compound	space group	case	functional	remark	result	experimental value
AuIn<sub>2</sub>Ag<sub>2</sub>Sb	R-3m, no. 166	-	HSE06	-	density of states within about 0.2 eV of the Fermi level 0.274 states/eV per atom	-
SnPb<sub>2</sub>S<sub>2</sub>I<sub>2</sub>	C2/m, no. 12	-	SCAN+rVV10	-	volume 33.5 Å³/atom	-
Na<sub>2</sub>ScSbTe<sub>4</sub>	P2/m, no. 10	-	r2SCAN+D3(BJ)-ATM	-	calculated band gap 1.23 eV	-
Be2Br3I	Cm	-	rVV10	-	lowest optical phonon at the zone centre (negative if imaginary) 49.58 cm⁻¹	-
TaNiCuAl	F-43m, no. 216	-	r2SCAN	-	elastic constant C44 94.48 GPa; Poisson's ratio (Hill average) 0.355; longitudinal speed of sound in a polycrystal 5.203 km/s; transverse speed of sound in a polycrystal 2.467 km/s; elastic Debye temperature 347.6 K	-
K3AuS2	R-3c	-	PBEsol	-	mean electronic relative permittivity 3.595; long-wavelength refractive index (mean over directions) 1.896; birefringence (extraordinary less ordinary index) 0.349	-
rubidium	I4/mmm, no. 139	-	HSE06	-	calculated band gap 0.00 eV	Rb (Im-3m): band gap = 0 eV (a metal, no gap)
AlGa<sub>3</sub>GeAs<sub>2</sub>Se	Cm, no. 8	-	MACE-MPA-0+D3(BJ) (machine-learned potential)	-	bulk modulus 66 GPa	-
BaSr<sub>2</sub>Al<sub>4</sub>O<sub>9</sub>	R-3m, no. 166	-	revM06	-	calculated smallest direct gap 6.869 eV	-
RbIrS2	P-3m1	-	HSE06	-	calculated smallest direct gap 2.534 eV; hole mass (harmonic mean over directions) 0.924 m_e	-
PbSnSSe	R-3m, no. 166	biaxially strained by -1% in the (0001) plane	r2SCAN	-	lattice constant a 4.197 Å; lattice constant c 41.97 Å; density 6.798 g/cm³; mean distance to the nearest neighbour 2.962 Å; shortest distance from Sn to its first shell of neighbours 2.916 Å; longest distance from Sn to its first shell of neighbours 2.993 Å	-
lead(II) oxide	Pnma, no. 62	-	r2SCAN+rVV10	-	lattice constant a 12.05 Å; lattice constant b 3.494 Å; lattice constant c 3.566 Å; density 9.870 g/cm³; mean distance to the nearest neighbour 2.218 Å; shortest distance from O to its first shell of neighbours 2.218 Å	PbO (litharge (tetragonal), P4/nmm): density = 9.35 g/cm³
InB<sub>4</sub>P<sub>4</sub>Sb	Imm2, no. 44	-	PET-OMAD-S (machine-learned potential)	-	volume 14.9 Å³/atom	-
BaPdSiGe₂	I4mm	+2% (100) biaxial strain	MACE-MPA-0 (machine-learned potential)	-	lowest optical phonon at the zone centre (negative if imaginary) 85.28 cm⁻¹	-
ZnHg3Te4	Amm2	-	HSE06	-	calculated band gap 0.46 eV	-
Cd2OS	Pnma	-	r2SCAN+rVV10	doubtful: it relaxed to a cell whose proportions differ from the given one's by over 8%	volume 18.3 Å³/atom	-
Cu<sub>3</sub>Al	P4/mmm, no. 123	-	r2SCAN	-	phonon-limited resistivity at 300 K 4.0 μΩ cm	-
LiYSe<sub>2</sub>	I4<sub>1</sub>/amd, no. 141	lattice parameters set to LiYS<sub>2</sub> values	MACE-MPA-0+D3(BJ) (machine-learned potential)	without LO-TO splitting	highest zone-center phonon frequency 320 cm-1	-
Cu2PbTe3	Cm	-	PET-OMat-S (machine-learned potential)	-	highest zone-centre vibration of the computed cell 173.7 cm⁻¹	-
Y<sub>2</sub>InGe	Amm2, no. 38	lattice parameters set to La<sub>2</sub>InGe values	mBEEF	-	density of states within about 0.2 eV of the Fermi level 0.682 states/eV per atom; mean Fermi velocity 3.797 10⁵ m/s	-
PtAu<sub>3</sub>	C2/m, no. 12	-	HSE06	without LO-TO splitting	highest zone-center phonon frequency 160 cm-1	-
Co2FeGa	P4/mmm	-	r2SCAN	-	volume 11.5 Å³/atom	Co2FeGa (Fm-3m): volume = 11.80 Å³/atom (diffraction)
ordered Ga<sub>0.6</sub>In<sub>0.4</sub>Bi	I-4m2, no. 119	biaxially strained by +2.4% in the (100) plane	PBEsol	without LO-TO splitting	highest zone-center phonon frequency 174 cm-1	-
NiWO4	P2/c	-0.75% biaxial strain in the (010) plane	HSE06	not the ground state	lowest optical phonon at the zone centre (negative if imaginary) 97.22 cm⁻¹	-